Cs3YBr6 (Fm-3m) was studied in PBE0, where its calculated band-gap energy equals 5.95 eV.
Cs2SiCl2F4 (I4/mmm) (-1% biaxial strain in the (110) plane) was studied in r2SCAN, where its calculated band-gap energy equals 6.21 eV.
WZrAg2O6 (R-3) was studied in HSE06@PBE, where its calculated band-gap energy equals 3.24 eV.
Within WC, Au3In2Sn (C2/m) (remark: doubtful: it relaxed to a cell whose proportions differ from the given one's by over 8%) is found to have a calculated band-gap energy of 0.00 eV.
Experimentally, unstrained InTi2C (P63/mmc) has a band gap of 0 eV (a metal, no gap). Within WC, InTi2C MAX phase (+2.25% uniaxial strain along [11-20]) is found to have a calculated band-gap energy of 0.00 eV.
Within HSE06, V3S4Se2 (P-3m1) is found to have a calculated band-gap energy of 0.00 eV.
In the lab, TaYBa2O6 (Fm-3m) shows a band gap of 4.6 eV (powder, diffuse reflectance). Within HSE06@PBE, double perovskite TaYBa2O6 (Fm-3m) is found to have a calculated band-gap energy of 5.16 eV.
ordered Hf0.75Zr0.25Se2 (P-42m) was studied in PBEsol, where its calculated band-gap energy equals 0.30 eV.